LiBGeS4 [C2, no. 5] | DFT (r2SCAN) | density 2.449 g/cm³ | mean distance to the nearest neighbour 2.049 Å | lattice constant a 7.824 Å | lattice constant b 26.38 Å | lattice constant c 5.764 Å | β of the conventional cell 131.6 °
Sr2NiF6 [Cmce] | hybrid DFT (HSE06) | magnetic moment 0.22 μB/atom
alpha-PbO2-type GeO2, -2% (010) biaxial strain | hybrid DFT (HSE06) | longest distance from Ge to its first shell of neighbours 1.940 Å | strain normal to the (010) plane 1.682 %
CsCl-type IrAl, uniaxial ε_[001] = +1.5%, ε⊥ = 0 | DFT (r2SCAN) (remark: doubtful: the average over energy may be far from the value at the Fermi level itself, and can even change the other way) | density of states within about 0.2 eV of the Fermi level 0.311 states/eV per atom
Hf2PdC [Cmcm, no. 63] | hybrid DFT (HSE06) | density of states within about 0.2 eV of the Fermi level 0.378 states/eV per atom
CuInSnTe4 [I-4, no. 82] | MACE-MPA-0 (machine-learned potential) | volume 33.9 Å³/atom
CrAu5 [C2/m] | DFT (r2SCAN) | lattice constant a 5.057 Å | lattice constant b 8.636 Å | lattice constant c 5.025 Å | density 16.65 g/cm³ | mean distance to the nearest neighbour 2.858 Å | β of the conventional cell 109.6 °
CoPt3 [Cmmm] | EAM (force field) | volume 14.0 Å³/atom [experimental value: CoPt3 (Pm-3m): volume 14.06 Å³/atom (diffraction)]